Computed values

r²SCAN+SOC gives trigonal BaSi2 [P-3m1] (-0.75% biaxial strain in the (11-20) plane) a theoretical band gap of 0.00 eV. Experiment gives unstrained BaSi2 (Pnma) a band gap of 1.24 eV (diffuse reflectance).
HSE06 predicts that BaScIn2 [P4/mmm] has a theoretical band gap of 0.00 eV.
revM11 predicts that SnCl3Br [Pmn21] (at 4.5 GPa) has a theoretical band gap of 9.16 eV.
MS1 predicts that CaMg4Ge3 [P4/mmm] has a theoretical band gap of 0.00 eV.